Calculated properties

crystal  space group  case  functional  remark  harmonic average of the effective mass of holes over crystal directions [m₀]  observed
PbBi₂Sb₂Te₇  P3m1, trigonal  -  LDA  doubtful: the gap is so narrow that the bands may be inverted  0.064  -
21R-SiC  R3m  +1.5% biaxial strain in the (11-20) plane  r2SCAN  -  0.629  unstrained SiC (6H, P63mc): hole mass 1 m_e (single overall value)
orthorhombic GeS  Pnma  +1.2% biaxial strain in the (100) plane  revPBE  -  0.477  unstrained GeS (orthorhombic layered, Pnma): hole mass 2.44 m_e (along c, 77 K, ARPES)
cubic perovskite SnTiO₃  -  -  RPBE  -  0.349  -